DFT results

SevenNet-l3i5 (machine-learned potential) gives Ga₃P₂As in P3m1 an elastic constant C44 of 31.57 GPa, a νH of 0.272, a calculated Vickers hardness (empirical relation) of 5.432 GPa, a speed of sound (longitudinal, polycrystalline) of 5.098 km s⁻¹, a polycrystalline transverse sound velocity of 2.855 km s⁻¹ and a θD^el of 339.2 K.
PET-OMAD-S (machine-learned potential) gives SiZrCN in P4/mmm an elastic constant C44 of 80.38 GPa, a νH of 0.209, a speed of sound (longitudinal, polycrystalline) of 8.274 km s⁻¹, a polycrystalline transverse sound velocity of 5.016 km s⁻¹ and a θD^el of 742.0 K.
DFT (PBEsol) predicts that fcc elemental ruthenium has an elastic constant C44 of 276.1 GPa, a νH of 0.243, a speed of sound (longitudinal, polycrystalline) of 7.027 km s⁻¹, a polycrystalline transverse sound velocity of 4.093 km s⁻¹ and a θD^el of 569.7 K. Experimentally, Ru (P63/mmc) has a longitudinal speed of sound of 6.78 km/s (single crystal, 295 K). Experimentally, Ru (hcp, P63/mmc) has a Poisson's ratio of 0.25 (298 K, annealed) and a transverse speed of sound of 3740 m/s. Experimentally, Ru (hexagonal, P63/mmc) has a Debye temperature of 600 K (approximate).
PET-OMAD-S (machine-learned potential) predicts that Y₃Sc₂InN₆ in P3m1 has an elastic constant C44 of 100.4 GPa, a νH of 0.238, a speed of sound (longitudinal, polycrystalline) of 7.342 km s⁻¹, a polycrystalline transverse sound velocity of 4.305 km s⁻¹ and a θD^el of 605.4 K.
SevenNet-l3i5+D3(BJ) (machine-learned potential) gives Mg2SnGeO6 in R3 an elastic constant C44 of 94.84 GPa.
PET-OMAD-S (machine-learned potential) gives NaLiAsPN₄ in I-4 an elastic constant C44 of 93.07 GPa.
DFT (r2SCAN) predicts that lanthanum monoxide (LaO) in Fm-3m (in the CeO lattice) has an elastic constant C44 of 50.44 GPa, a νH of 0.327, a speed of sound (longitudinal, polycrystalline) of 6.149 km s⁻¹, a polycrystalline transverse sound velocity of 3.114 km s⁻¹ and a θD^el of 418.7 K. In experiments on unstrained LaO (Fm-3m), the Debye temperature is 305 K (polycrystal, calorimetric, normal-state heat capacity).
MACE-MPA-0 (machine-learned potential) gives BiIn₂GaO₆ in R3 an elastic constant C44 of 50.27 GPa, a νH of 0.341, a speed of sound (longitudinal, polycrystalline) of 5.275 km s⁻¹, a polycrystalline transverse sound velocity of 2.591 km s⁻¹ and a θD^el of 365.7 K.
PET-MAD-S 1.6 (machine-learned potential) gives GaAlP₂ in P3m1 an elastic constant C44 of 40.29 GPa.
PET-OMat-S+D3(BJ) (machine-learned potential) gives LuAgSeTe in R3m an elastic constant C44 of 11.36 GPa.
SevenNet-l3i5+D3(BJ) (machine-learned potential) gives scandium orthoaluminate (ScAlO₃) in R32 an elastic constant C44 of 97.23 GPa, a νH of 0.290, a speed of sound (longitudinal, polycrystalline) of 9.273 km s⁻¹, a polycrystalline transverse sound velocity of 5.046 km s⁻¹ and a θD^el of 774.3 K. When ScAlO3 (Pnma) is measured, the transverse speed of sound is 4.86 km/s (polycrystal, bulk density 4.15 g/cm3). When ScAlO3 (perovskite, Pnma) is measured, the longitudinal speed of sound is 10.08 km/s (isotropic aggregate value).
MACE-MPA-0 (machine-learned potential) gives Mn₂ZnCuIn₈ in P422 an elastic constant C44 of 20.37 GPa, a νH of 0.325, a speed of sound (longitudinal, polycrystalline) of 3.243 km s⁻¹, a polycrystalline transverse sound velocity of 1.650 km s⁻¹ and a θD^el of 199.4 K.
DFT (PBEsol) gives simple cubic germanium an elastic constant C44 of 8.71 GPa, a νH of 0.361, a speed of sound (longitudinal, polycrystalline) of 4.168 km s⁻¹, a polycrystalline transverse sound velocity of 1.943 km s⁻¹ and a θD^el of 244.3 K. Experiment gives Ge (Fd-3m) a Poisson's ratio of 0.28. Experiment gives Ge (cubic, Fd-3m) a longitudinal speed of sound of 5.295 km/s (0 K) and a transverse speed of sound of 3.2 km/s. Experiment gives Ge (phase not stated) a Debye temperature of 354 K (80 K, calorimetric).
PET-OMat-S (machine-learned potential) gives Zn₂SSe in P3m1 an elastic constant C44 of 25.25 GPa, a νH of 0.295, a speed of sound (longitudinal, polycrystalline) of 4.699 km s⁻¹, a polycrystalline transverse sound velocity of 2.532 km s⁻¹ and a θD^el of 300.7 K.
PET-OMAD-S+D3(BJ) (machine-learned potential) predicts that ScInAl₂N₄ in P-42m has an elastic constant C44 of 84.30 GPa, a νH of 0.318, a speed of sound (longitudinal, polycrystalline) of 7.633 km s⁻¹, a polycrystalline transverse sound velocity of 3.941 km s⁻¹ and a θD^el of 569.5 K.
optB88-vdW gives zirconium silicon sulfide (ZrSiS) in P4/nmm an elastic constant C44 of 87.18 GPa, a νH of 0.222, a speed of sound (longitudinal, polycrystalline) of 7.131 km s⁻¹, a polycrystalline transverse sound velocity of 4.263 km s⁻¹ and a θD^el of 544.3 K.